PBEsol predicts that TiPd<sub>3</sub>Si<sub>5</sub> (Imm2) has a volume of 16.0 Å³/atom.
MACE-MPA-0 (machine-learned potential) gives CdHg<sub>3</sub>S<sub>4</sub> (P-43m) a shear modulus (Hill average) of 15.01 GPa, a Young's modulus (Hill average) of 40.87 GPa, an elastic constant C11 of 59.14 GPa, an elastic constant C12 of 44.33 GPa, an elastic constant C44 of 23.99 GPa and a Poisson's ratio (Hill average) of 0.362.
HSE06 predicts that cadmoselite (cadmium(II) selenide) (uniaxial strain ε = +1.2% along [1-100]) has a mean electron mass of 0.11 m_e. Measurements on unstrained CdSe (wurtzite, P63mc) find an electron mass of 0.13 m_e (300 K).
PBEsol gives Al<sub>4</sub>B<sub>3</sub>P<sub>7</sub> (Imm2) (at the lattice parameters of Al<sub>4</sub>B<sub>3</sub>As<sub>7</sub>) a theoretical band gap of 0.91 eV.
vdW-DF-cx predicts that MgZr<sub>3</sub>N (Pm-3m) has a bulk modulus of 134 GPa.
HSEsol gives Tl<sub>2</sub>ZnF<sub>4</sub> (I4/mmm) (biaxial ε<sub>∥</sub> = -2%, (001) plane) an onset of strong absorption (10 per μm) of 4.872 eV, a reflectance at 589 nm of 9.304 %, a refractive index at 589 nm of 1.878, an extinction coefficient at 589 nm of 0.000, a refractive index at 193 nm of 1.814 and an extinction coefficient at 193 nm of 1.119.
r²SCAN+rVV10 gives palladium monoselenide (PdSe) (Fm-3m) a volume of 17.9 Å³/atom. Experimentally, PdSe (P42/mbc) has a volume of 19.50 Å³/atom (153 K, diffraction).
r²SCAN+D3(BJ) gives SrPtO<sub>3</sub> (P6<sub>3</sub>22) a hole mass (harmonic mean over directions) of 2.187 m_e.
PBEsol predicts that PtIn<sub>2</sub>SnO<sub>6</sub> (R3) (remark: doubtful: the average over energy may be far from the value at the Fermi level itself, and can even change the other way) has a density of states within about 0.2 eV of the Fermi level of 0.174 states/eV per atom.
PET-OMAD-S+D3(BJ) (machine-learned potential) predicts that KGaTe2 (I-42d) (remark: doubtful: it relaxed to a cell whose proportions differ from the given one's by over 8%) has a volume of 32.5 Å³/atom.
r2SCAN predicts that a 2D slab of indium trichloride (InCl<sub>3</sub>) has an ionization energy of 8.56 eV.
HSEsol predicts that ReS4Se2Ta2 (P3m1) has a theoretical band gap of 0.00 eV.
r2SCAN gives NiCoSi (P4/nmm) a density of states within about 0.2 eV of the Fermi level of 0.718 states/eV per atom, a spin polarisation near the Fermi level of -71.86 % and a largest spin moment on one atom of 0.954 μB.
r2SCAN gives KCs3I4 (Cmmm) a bulk modulus of 10 GPa.
HSE06 gives silicon(IV) oxide (SiO<sub>2</sub>) (Ama2) a lattice constant a of 8.370 Å, a lattice constant b of 8.864 Å, a lattice constant c of 5.053 Å, a density of 2.129 g/cm³, a mean distance to the nearest neighbour of 1.608 Å and a shortest distance from O to its first shell of neighbours of 1.608 Å. Experimentally, SiO2 (hexagonal) has a density of 2650 kg/m³ (298 K).
HSE06+D3 gives CdClI (P21/m) (+3.6% uniaxial strain along [001], other dimensions held) a mean distance to the nearest neighbour of 2.792 Å, a shortest distance from Cd to its first shell of neighbours of 2.697 Å and a longest distance from Cd to its first shell of neighbours of 2.987 Å.
AM05 gives BaCoC<sub>2</sub>O<sub>6</sub> (R-3m) (moments aligned ferromagnetically) (remark: doubtful: it includes the strain energy of another functional's geometry) an energy of formation of -1.67 eV/atom.
PBEsol predicts that Sn<sub>7</sub>S<sub>2</sub>Se<sub>2</sub>Te<sub>3</sub> (C2/m) has a lattice constant a of 18.75 Å, a lattice constant b of 4.267 Å, a lattice constant c of 10.35 Å, a density of 6.192 g/cm³, a mean distance to the nearest neighbour of 2.934 Å and a β of the conventional cell of 111.6 °.
PBEsol gives BaMn<sub>2</sub>Al<sub>2</sub> (I4/mmm) (remark: without LO-TO splitting) a top optical phonon of 275 cm-1.
PBEsol gives K2BaSnI6 (R3) (at 4 GPa) a mean electron mass of 2.05 m_e.
MACE-MPA-0+D3(BJ) (machine-learned potential) predicts that Cu<sub>2</sub>SiSe<sub>3</sub> (Cc) (biaxial ε<sub>∥</sub> = +2.25%, (010) plane) has a volume of 20.8 Å³/atom.
r2SCAN gives Pb<sub>7</sub>SnSe<sub>8</sub> (Fm-3m) (biaxial ε<sub>∥</sub> = +0.5%, (001) plane) an energy relative to the unstrained cell of 0.572 meV/atom and a mean in-plane stress, positive in tension of 0.674 GPa.
r2SCAN gives CaLa<sub>2</sub>MnO<sub>6</sub> (R-3) a theoretical band gap of 3.09 eV.
HSE06 predicts that BaNiSe<sub>2</sub>O<sub>8</sub> (R-3) has a theoretical band gap of 4.97 eV.